Calculated properties

TaTi₃C₄ in Cmmm, substitutional Hf impurity at the Ti site (Hf_{Ti}) (site 1 of 2), substitution level 1/12 by DFT (PBEsol) => unit cell dimension a 6.162 Å, b 8.707 Å, lattice constant c 3.083 Å, average distance from the dopant site to its 6 nearest neighbors 2.212 Å, change in cell volume per atom 1.572 %
Rb₃TaSe₂Po₂ in Fmm2, (110) surface plane, 12.7 Å thick by DFT (PBEsol) => surface energy 0.2 J/m^2
ordered MgGeSb₀.₅As₁.₅ in C2 by PET-OMat-S+D3(BJ) (machine-learned potential) => bulk modulus B0 52 GPa
zinc oxide in Pnma by DFT (PBEsol) => volume 12 Å³ per atom [expt.: ZnO (P63mc): volume = 11.90 Å³/atom (293 K, diffraction)]
ordered In₀.₅Al₀.₅Se₀.₇₅S₀.₂₅ in Cm by DFT-LDA => calculated bandgap 0.0 eV
Ba2MgUO6 in Fm-3m, neutral Ba vacancy, 40-atom cell by HSE06 hybrid DFT => calculated largest energy gap near the Fermi level 3.477 eV, net spin magnetization integrated over the cell 2 μB, maximum spin magnetic moment on a single atom 0.084 μB
PtCu₂Al in I4̄m2, substitutional Ge impurity at the Al site (Ge_{Al}), substitution level 1/8 by r2SCAN meta-GGA => unit cell dimension a 3.760 Å, lattice constant c 7.375 Å, average distance from the dopant site to its 12 nearest neighbors 2.655 Å, change in cell volume per atom 0.289 %
Sc₃Hf₂ZrN₆ in C2/m, neutral N vacancy (V_{N}) (site 2 of 2), 36-atom simulation cell, with respect to the elemental phases by SOGGA11 (remark: doubtful: it includes the strain energy of another functional's geometry) => defect formation enthalpy ΔHf 3.7 eV
K₂MgSnTe₄ in I4̄2m by HSE06 hybrid DFT => me* 0.38 mₑ
CsGaS₃ in P2₁/c, neutral S vacancy (V_{S}) (site 2 of 3), 40-site supercell by GW (G0W0 from r²SCAN) => calculated largest energy gap near the Fermi level 4.700 eV, calculated energy of the lowest unoccupied state relative to the highest occupied state 4.700 eV [expt.: CsGaS3 (P21/c): optical gap = 2.78 eV (at an unstated temperature, by diffuse reflectance spectroscopy, on a powder)]
BaCu₂O₄ in I4₁/a, neutral Ba vacancy (V_{Ba}), 28-atom simulation cell, with respect to the elemental phases by r2SCAN meta-GGA => defect formation enthalpy ΔHf 9.6 eV
Mg₁₄AgIn in P4/mmm, neutral Mg vacancy (V_{Mg}) (site 4 of 5), 32-site supercell by r²SCAN+SOC => density of states within about 0.4 eV of the Fermi energy 0.422 states/eV per atom
Sr4Ir2CdIn3 in Cm by MACE-MPA-0 (machine-learned potential) => volume 29 Å³ per atom
ordered Cd₀.₆Hg₀.₄Se₀.₆S₀.₄ in Cm by PET-MAD-S 1.6 (machine-learned potential) => vt (polycrystal) 1.515 km/s, θD from elastic constants 168.0 K
ordered Mg₀.₂₅Cd₀.₇₅Te in Cm, (010) surface plane, 4.6 Å thick by DFT (PBEsol) => surface energy 0.2 J/m^2
LaPtAuAl₂ in P4/nmm, (100) surface plane, 4.4 Å thick by GAM (remark: doubtful: it includes the strain energy of another functional's geometry) => surface energy 1.2 J/m^2
Ga₂Si₂O₇ in C2/m by HSE06 hybrid DFT => shortest interatomic distance d_min 1.588 Å
NpSe in Fm-3m, (110) surface, 6.0 Å film by HSE06 hybrid DFT => net magnetization 2.2 μB per atom
Hf₆FeCo₂N₆ in Fmmm by r2SCAN meta-GGA (remark: doubtful) => net magnetization 0.1 μB per atom
InGa3P2Sb2 in P-4m2, B substituting for Ga (next to 4 Sb), 1 in 12 by DFT (PBEsol) => substitution energy 1.3 eV
Ti₈Al in I4/mmm, (001) surface plane, 7.9 Å thick by HSE06 hybrid DFT => vacuum work function 3.8 eV
ScTe₄ in P4/mcc, (100) surface plane, 12.6 Å thick by HSE06 hybrid DFT => calculated bandgap 0.9 eV
Cd7HgS7Se in Cm, Ga substituting for Cd (site 4 of 5), 1 in 14 by HSE06 hybrid DFT => calculated largest energy gap near the Fermi level 1.467 eV, calculated energy of the lowest unoccupied state relative to the highest occupied state 0.000 eV
ZnAl2O4 spinel in Fd-3m, H substituting for O, 1 in 16 by r2SCAN meta-GGA => calculated largest energy gap near the Fermi level 5.073 eV, calculated energy of the lowest unoccupied state relative to the highest occupied state 0.000 eV